Calculated properties

rev-vdW-DF2 run on CaSbSe₂F [No. 129] finished: a = 3.998 Å, c = 14.16 Å, crystallographic density D_x = 4.969 g/cm^3, avg. NN distance r_NN = 2.554 Å
HSE06 run on Mg₃SnSi₂O₈ [No. 12], biaxial ε_∥ = -2%, (100) plane finished: a = 12.15 Å, b lattice parameter = 5.710 Å, c = 4.853 Å, crystallographic density D_x = 3.724 g/cm^3, avg. NN distance r_NN = 1.768 Å, distance from oxygen to the closest atom in its first coordination shell = 1.619 Å
r²SCAN+D3(BJ) run on CI3F [Pnma], at 3 GPa finished: a = 8.129 Å, b lattice parameter = 10.08 Å, c = 6.542 Å, crystallographic density D_x = 5.101 g/cm^3, avg. NN distance r_NN = 1.834 Å, distance from carbon to the closest atom in its first coordination shell = 1.356 Å
HSE06 run on Ca₃GeO₅ [No. 215] finished: a = 5.065 Å, crystallographic density D_x = 3.486 g/cm^3, avg. NN distance r_NN = 2.042 Å, distance from oxygen to the closest atom in its first coordination shell = 1.740 Å, maximum first-shell bond length around oxygen = 2.647 Å; vs observed: Ca3GeO5 (triclinic, P-1): density = 3.55 g/cm³
r2SCAN run on elemental manganese (Mn) [No. 194], P = 5 GPa finished: a = 2.447 Å, c = 11.88 Å, crystallographic density D_x = 8.879 g/cm^3, avg. NN distance r_NN = 2.430 Å, distance from manganese to the closest atom in its first coordination shell = 2.426 Å, maximum first-shell bond length around manganese = 2.447 Å; vs observed: Mn (phase not stated) at ambient pressure: density = 7.3 g/cm³ (one of several solid forms)
PBEsol run on Pu2SOF2 [P-4m2], P-4m2 order with 67% unlike pairs finished: a = 4.103 Å, c = 5.918 Å, crystallographic density D_x = 9.572 g/cm^3, avg. NN distance r_NN = 2.499 Å
r2SCAN run on TaNbN [Cm], +0.75% biaxial strain in the (001) plane finished: a = 5.339 Å, b lattice parameter = 9.250 Å, c = 4.926 Å, crystallographic density D_x = 11.79 g/cm^3, avg. NN distance r_NN = 2.158 Å, distance from tantalum to the closest atom in its first coordination shell = 2.145 Å
r2SCAN run on Ta₅Ag₃ [No. 12], biaxial ε_∥ = +0.8%, (010) plane finished: a = 10.24 Å, b lattice parameter = 4.670 Å, c = 6.502 Å, crystallographic density D_x = 14.23 g/cm^3, avg. NN distance r_NN = 2.709 Å, distance from tantalum to the closest atom in its first coordination shell = 2.656 Å
r2SCAN run on ordered Ba₀.₅Ca₀.₅F [No. 166] finished: a = 4.384 Å, c = 18.96 Å, crystallographic density D_x = 3.400 g/cm^3, avg. NN distance r_NN = 2.366 Å
r2SCAN run on ordered In₀.₂₅Ga₀.₅Al₀.₂₅Sb [No. 5] finished: a = 8.848 Å, b lattice parameter = 12.46 Å, c = 6.258 Å, crystallographic density D_x = 5.229 g/cm^3, avg. NN distance r_NN = 2.681 Å
r2SCAN run on LaRu2FeO6 [R3], +1.2% biaxial strain in the (0001) plane finished: a = 5.478 Å, c = 13.51 Å, crystallographic density D_x = 6.994 g/cm^3, avg. NN distance r_NN = 2.059 Å, distance from iron to the closest atom in its first coordination shell = 2.066 Å, maximum first-shell bond length around iron = 2.154 Å
HSE06 run on Cs₂SnF₂Br₄ [No. 12] finished: a = 13.04 Å, b lattice parameter = 7.738 Å, c = 7.726 Å, crystallographic density D_x = 3.865 g/cm^3, avg. NN distance r_NN = 2.500 Å, β angle of the conventional unit cell = 125.1 degrees
PBEsol run on EuCu₂Si₂ [No. 139], P = 8 GPa finished: a = 3.928 Å, c = 9.676 Å, crystallographic density D_x = 7.455 g/cm^3, avg. NN distance r_NN = 2.462 Å, distance from copper to the closest atom in its first coordination shell = 2.334 Å, maximum first-shell bond length around copper = 2.334 Å; vs observed: EuCu2Si2 (ThCr2Si2 type, I4/mmm) at ambient pressure: a = 4.055, c = 9.918 Å (powder, 300 K, X-ray diffraction)
PBEsol run on Ti₄CoNi₃ [No. 8] (remark: doubtful: the cells may differ in a second way, such as a distortion that only some of them made, so their differences needn't come from the stated change) finished: a = 5.692 Å, b lattice parameter = 8.028 Å, c = 4.970 Å, β angle of the conventional unit cell = 112.5 degrees
r2SCAN run on BaTi₂AlO₆ [No. 8], +1% axial strain in the [001] direction finished: a = 9.165 Å, b lattice parameter = 5.600 Å, c = 5.364 Å, crystallographic density D_x = 5.277 g/cm^3, avg. NN distance r_NN = 1.983 Å, distance from barium to the closest atom in its first coordination shell = 2.449 Å
r2SCAN run on MgV2O5 [Cmcm], -2.4% uniaxial strain along [001] finished: a = 3.713 Å, b lattice parameter = 10.03 Å, c = 10.73 Å, crystallographic density D_x = 3.426 g/cm^3, avg. NN distance r_NN = 1.799 Å, distance from oxygen to the closest atom in its first coordination shell = 1.632 Å; vs observed: MgV2O5 (Cmcm): a = 3.692 Å (X-ray diffraction, on the paper's own axes)
r2SCAN run on FeMn₃Ni₃ [No. 160], +1.6% axial strain in the [0001] direction finished: a = 2.435 Å, c = 42.75 Å, crystallographic density D_x = 9.006 g/cm^3, avg. NN distance r_NN = 2.401 Å, distance from iron to the closest atom in its first coordination shell = 2.362 Å, maximum first-shell bond length around iron = 2.522 Å
r2SCAN run on ordered Ta₀.₇₅Nb₀.₂₅Ru [No. 139] finished: a = 4.310 Å, c = 13.66 Å, crystallographic density D_x = 13.61 g/cm^3, avg. NN distance r_NN = 2.713 Å, distance from tantalum to the closest atom in its first coordination shell = 2.676 Å, maximum first-shell bond length around tantalum = 3.411 Å
r2SCAN run on TaMn₄Al₃ [No. 123] (remark: doubtful: the run may have ended in a false, metastable or unconverged electronic or spin state) finished: a = 3.052 Å, c = 11.59 Å, crystallographic density D_x = 7.408 g/cm^3, avg. NN distance r_NN = 2.576 Å
r2SCAN run on Nb3Al [P4/mmm] finished: a = 3.395 Å, c = 6.048 Å, crystallographic density D_x = 7.282 g/cm^3, avg. NN distance r_NN = 2.833 Å; vs observed: Nb3Al (Pm-3n): density = 7.272 g/cm³ (X-ray)
r2SCAN run on manganese tetraboride (MnB₄) [No. 58] finished: a = 4.595 Å, b lattice parameter = 5.333 Å, c = 2.936 Å, crystallographic density D_x = 4.532 g/cm^3, avg. NN distance r_NN = 1.768 Å, distance from boron to the closest atom in its first coordination shell = 1.709 Å; vs observed: MnB4 (C2/m): density = 4.45 g/cm³ (X-ray density)
r2SCAN run on Ni3Ag3Sn2 [P4mm], -3.6% biaxial strain in the (001) plane finished: a = 3.949 Å, c = 7.975 Å, crystallographic density D_x = 9.843 g/cm^3, avg. NN distance r_NN = 2.656 Å, distance from silver to the closest atom in its first coordination shell = 2.780 Å, maximum first-shell bond length around silver = 3.165 Å
r²SCAN+D3(BJ) run on β-tetrathiafulvalene (C₆H₄S₄) finished: a = 7.817 Å, b lattice parameter = 8.318 Å, c = 12.71 Å, crystallographic density D_x = 1.713 g/cm^3, avg. NN distance r_NN = 1.307 Å, distance from carbon to the closest atom in its first coordination shell = 1.080 Å; vs observed: a = 8.31, b = 12.78, c = 7.958 Å (100 K, X-ray diffraction, on the paper's own axes)
r2SCAN run on Cu2HgSnSe2S2 [Fmm2], +0.8% biaxial strain in the (001) plane finished: a = 8.153 Å, b lattice parameter = 8.164 Å, c = 11.11 Å, crystallographic density D_x = 6.006 g/cm^3, avg. NN distance r_NN = 2.397 Å, distance from copper to the closest atom in its first coordination shell = 2.306 Å